DFT results

compound	symmetry	theory	remark	result	measured
BeGa2SiAs4	I-42m, No. 121	r²SCAN	-	strain ε of the best symmetry-retaining coincidence lattice with Si(001) 1.0 %; minimum matching area on Si(001) within 2% lattice mismatch 30 Å²; misfit strain for the best simple symmetry-preserving match to Si(001) 1.0 %; strain ε at the optimal simple lattice match with Si(001) 1.0 %	-
Zr2Si	I4/mcm, No. 140	r²SCAN	-	atomic volume 19.4 Å³ per atom	volume 19.39 Å³/atom (diffraction)
Pt(001)–La2SiO5(−101) interface	-	r²SCAN+rVV10	-	interface spacing 1.88 angstrom	-
Sc3P	Cmcm, No. 63	r²SCAN	-	maximum atomic magnetic moment μ_max 0.28 μ_B; J_s 0.00 T; Fermi-level spin polarization magnitude 0.00 %; energy of the lowest non-ferromagnetic order relative to the ferromagnetic state -6.5 meV per magnetic atom	-
P63/mmc Nb2AlC(0001) on Pmc21 AlGaN2(100) [wurtzite (11-20)]	-	r²SCAN+rVV10 with HSE06 band edges	this method failed a lab check: a barrier's change between two metals on one substrate	n-type SBH 1.58 eV; p-type SBH 2.81 eV	-
F-43m ZnS(111)A on R-3m YOF(0001)	-	r²SCAN+rVV10 with HSE06 band edges	-	VBO (ZnS relative to YOF) 2.12 eV; CBO (ZnS relative to YOF) -1.13 eV	-
Sc0.8Al0.2O1.5 deposited on 4H-SiC	-	r²SCAN with hybrid band edges	a learned potential made the glass	VBO (4H-SiC relative to Sc0.8Al0.2O1.5) 2.12 eV	-
amorphous Si0.8Al0.2O0.76N0.76 on 4H-SiC	-	r²SCAN with hybrid band edges	a learned potential made the glass	VBO (4H-SiC relative to Si0.8Al0.2O0.76N0.76) 1.04 eV	-
orthorhombic Au2O3(010)/orthorhombic TcP3(100) heterojunction	-	r²SCAN+rVV10 with HSE06 band edges	-	VBO (Au2O3 relative to TcP3) -0.752 eV; CBO (Au2O3 relative to TcP3) 0.799 eV	-
Ti2Si	P6222, No. 180	r²SCAN	-	compression modulus 145 GPa	-
WNiP	P-62m, No. 189	PBEsol	-	net spin moment 0.00 μ_B/atom	-
I4/mcm Cr5B3(101) on P-4m2 AlGaAs2(112) [zincblende (110)]	-	r²SCAN+rVV10	-	shortest film–substrate distance 2.05 angstrom; interfacial dipole 0.259 eV	-
interface between Ir and Ga2AsP(110)	-	r²SCAN	-	interfacial energy 0.672 J m⁻²	-
interface between Ru and CdZnTe2(001)	-	r²SCAN with HSE06 band edges	this method failed a lab check: a barrier's change between two contacts on one III–V crystal; this method failed a lab check: a barrier's change between two nitrides or other such compounds on Si or Ge	n-type SBH 0.963 eV; p-type SBH 0.514 eV	-
tetragonal Ti2N(110) with a cubic VN(100) overlayer, lattice match 4	-	r²SCAN+rVV10	-	W_sep 4.10 J m⁻²; shortest film–substrate distance 1.89 angstrom; Φ(VN) − Φ(Ti2N) 0.177 eV	-
β-TeO3(10-11) with a rhombohedral Ga2O3(10-11) overlayer, lattice match 3	-	r²SCAN+rVV10	-	W_sep 2.82 J m⁻²; shortest film–substrate distance 1.84 angstrom; interfacial dipole -1.15 eV	-